First-principles data

r2SCAN+rVV10 predicts that Y5SnS4 in I4/m has a shear modulus of 51 GPa and a Young's modulus of 128 GPa. r2SCAN+U gives BaCu2O4 in Cmmm a shear modulus of 25 GPa and a Young's modulus of 67 GPa. r2SCAN+rVV10 predicts that TiSF in Pmmn has a density of 3.37 g/cm³, an energy above competing phases of 111 meV/atom and a cohesive energy of 5.41 eV/atom. r2SCAN gives Sc2TiB5 in Cmcm a theoretical band gap of 0.00 eV. r2SCAN predicts that the (0 1 0) face of Cs2Rb8Cr11Te16 in Cm has a surface energy of 0.11 J/m². Meep, on PBEsol gives W4Al3B4 in Immm (gap: HSE06) a mask's difference in best focus between two pitches of 5.0 nm and a contrast of the mask's dense lines of 94.2 %. r2SCAN gives Sc2MgIr2Sb2 in P-4m2 a formation energy of -0.81 eV per atom. HSE06 gives TlYTe4 in P4/nbm a theoretical band gap of 0.52 eV. r2SCAN gives Ba4PbBi3O12 in R-3 a least plasma energy over polarisations of 2.02 eV, a ratio of the second-greatest to the greatest of the three principal plasma energies of 0.69, a share of sunlight that a flat surface absorbs of 66 %, a transmittance of daylight through a film 200 nm thick of 25 %, a plasmonic quality −ε1/ε2 at 555 nm of 0.00 and a reflectance at 555 nm of 8 %. r2SCAN+rVV10 predicts that Ga4GeSiAs4 in Imm2 has a density of 5.08 g/cm³, an energy above competing phases of 28 meV/atom and a cohesive energy of 3.65 eV/atom. an NMR calculation (GIPAW in r2SCAN-L) gives NaBeP in P4/nmm (element: P) a largest span of ³¹P's shielding of 150 ppm. r2SCAN+U predicts that La2Gd2Cu2ZrTiO12 in P21 has a largest atomic moment of 6.83 μB, a magnetisation of 0.00 T and a lead of parallel spins over the best other order of -71.9 meV per magnetic atom. HSE06 gives K4Ga3AlO8 in Pca21 a theoretical least direct gap of 5.22 eV. r2SCAN gives the (10-10) face of BaSr7Ga4Nb4O24 in P3m1 a surface energy of 1.20 J/m². r2SCAN gives NaSbP2S6 in P21 an electronic permittivity by r2SCAN of 5.45. r2SCAN predicts that MgZnGe2As4 in I-4 has a bulk modulus of 64 GPa. r2SCAN+rVV10 gives Li3MgPt4Te4 in P-43m a net magnetic moment of 0.00 μB per atom. r2SCAN, from the optical spectrum gives Mg3SnN in Pm-3m a plasma energy of the free electrons of 4.47 eV. HSE06 gives kesterite Ag2ZnSnTe4 a theoretical band gap of 0.85 eV. r2SCAN gives FeCoNi6 in Fm-3m a net magnetic moment of 1.19 μB per atom. r2SCAN+rVV10 gives NaW3Te3 in C2/m a net magnetic moment of 0.00 μB per atom. r2SCAN+rVV10 gives SnGe3Se4 in R3m a bulk modulus of 37 GPa. r2SCAN gives Mg2ZrIr in Fm-3m a width of the hyperbolic range of photon energy of 0.00 eV, a chroma C* of 27, a lightness L* of 86, a redness a* of -1, a yellowness b* of 27 and a least plasma energy over polarisations of 4.42 eV. r2SCAN gives NdNbO4 in C2/c a volume of 13.4 Å³ per atom. Measurements on NdNbO4 (C2/c) find a volume of 13.14 Å³/atom (diffraction). r2SCAN+rVV10 predicts that terbium monotelluride (TbTe) in Fm-3m has a shear modulus of 26 GPa and a Young's modulus of 71 GPa. r2SCAN gives Fe3Co4Si in Im-3m a net magnetic moment of 1.95 μB per atom. Boltzmann equation in PET-MAD, on a structure that the potential relaxed and DFT didn't predicts that Al2GeS in I-42d (temperature: 300) has a share of the lattice thermal conductivity that is tunnelling between modes at 300 K by the Boltzmann equation in a learned potential of 1.00 %, a share of the heat-carrying phonons' scattering that is by four-phonon collisions at 300 K by the Boltzmann equation in a learned potential of 11.0 %, a free path beyond which half of the heat is carried at 300 K by the Boltzmann equation in a learned potential of 183.6 nm, a lattice thermal conductivity along a at 300 K by the Boltzmann equation in a learned potential of 17.20 W/(m K), a lattice thermal conductivity along b at 300 K by the Boltzmann equation in a learned potential of 17.20 W/(m K) and a lattice thermal conductivity along c at 300 K by the Boltzmann equation in a learned potential of 16.40 W/(m K). r2SCAN+rVV10 predicts that MgCuSb in I-4c2 has a volume of 19.4 Å³ per atom. In experiments on MgCuSb (F-43m), the volume is 19.55 Å³/atom (diffraction). HSEsol gives ZnSi3P2 in I-4m2 a volume of 19.1 Å³ per atom. r2SCAN+DMFT at 600 K with J = 0.85 eV and a fixed double counting gives VPt3 in P63/mmc (j: 0.85, double counting: fixed, bands: r2scan, kelvin: 600) a resistivity's change with a tenth of the assumed scattering rate of 66 %. r2SCAN+rVV10 gives NaLiCdTe2 in P3m1 a net magnetic moment of 0.00 μB per atom. r2SCAN gives ScMgB4 in Pmma a formation energy of -0.55 eV per atom.